* RaRhCuH6 in Cmcm, orthorhombic: r²SCAN volume 11.8 Å³/atom
* MnRhB in Pnma: r²SCAN volume 11.4 Å³/atom
* Be7Si2O11 in Pna2_1, orthorhombic: r²SCAN volume 8.1 Å³/atom
* SnGe2Si in I-42d: r²SCAN volume 24.6 Å³/atom
* Cu2FeGaS4 in I-42m, tetragonal: HSEsol volume 18.2 Å³/atom
* Mg3O2Se in P4/mmm, tetragonal: r²SCAN+rVV10 volume 13.8 Å³/atom
* HfCuAg2 in Pmmn: r²SCAN volume 16.7 Å³/atom
* 2H-silicon carbide in P6_3mc, hexagonal: r²SCAN+rVV10 volume 10.3 Å³/atom [experimental value: volume 10.34 Å³/atom (diffraction)]
* InSiS in P2/m, monoclinic: r²SCAN+rVV10 volume 21.5 Å³/atom
* MgSbTe in Pm, monoclinic: r²SCAN+rVV10 volume 32.4 Å³/atom
* SrTaSO7 in P-1, triclinic: r²SCAN volume 13.5 Å³/atom
* germanium carbide in P2_1/m, monoclinic: r²SCAN+rVV10 volume 16.3 Å³/atom
* ScZrO2 in R-3m, rhombohedral: r²SCAN volume 14.6 Å³/atom
* LaHfSbO5 in P2_1/c, monoclinic: r²SCAN+rVV10 volume 15.0 Å³/atom
* BaTaAg in Pmmn, orthorhombic: r²SCAN volume 30.0 Å³/atom
* ErMo3 in Fm-3m, cubic: r²SCAN volume 17.3 Å³/atom
* Mn2MoO6 in C2/m, monoclinic: r²SCAN+U volume 11.9 Å³/atom
* Mg7NiMn6O14 in P4mm, tetragonal: r²SCAN+U volume 10.1 Å³/atom
* Ta2MoC2 in P4/m: r²SCAN volume 12.4 Å³/atom
* IrVO3 in P-1, triclinic: r²SCAN+U volume 10.7 Å³/atom
* Li3Co4Ni3Ga8 in Cmmm, orthorhombic: r²SCAN volume 12.2 Å³/atom
* Mn3Ru4Ir9 in R-3m: r²SCAN volume 13.9 Å³/atom
* Sr2Pd6Cu in R-3m, rhombohedral: r²SCAN volume 18.8 Å³/atom
* MgGaAt5 in P-1, triclinic: r²SCAN+rVV10 volume 40.8 Å³/atom
* hexagonal strontium aluminate in P6_3, hexagonal: r²SCAN volume 13.7 Å³/atom [experimental value: volume 13.96 Å³/atom (diffraction)]
* Mn4SiB2 in Cmmm, orthorhombic: r²SCAN volume 10.4 Å³/atom
* Mn11Pb2As6 in P-3m1: r²SCAN volume 19.2 Å³/atom
* NiTi2NbN5 in C2/m, monoclinic: r²SCAN volume 9.6 Å³/atom
* LiMg8Mn2ScV3O15 in Cm, monoclinic: r²SCAN+U volume 9.8 Å³/atom
* Zr4C3 in C2/c: r²SCAN volume 15.0 Å³/atom
* RuNbO5 in P-1, triclinic: r²SCAN+rVV10 volume 11.2 Å³/atom
* Ni7B in Cmcm, orthorhombic: r²SCAN volume 9.9 Å³/atom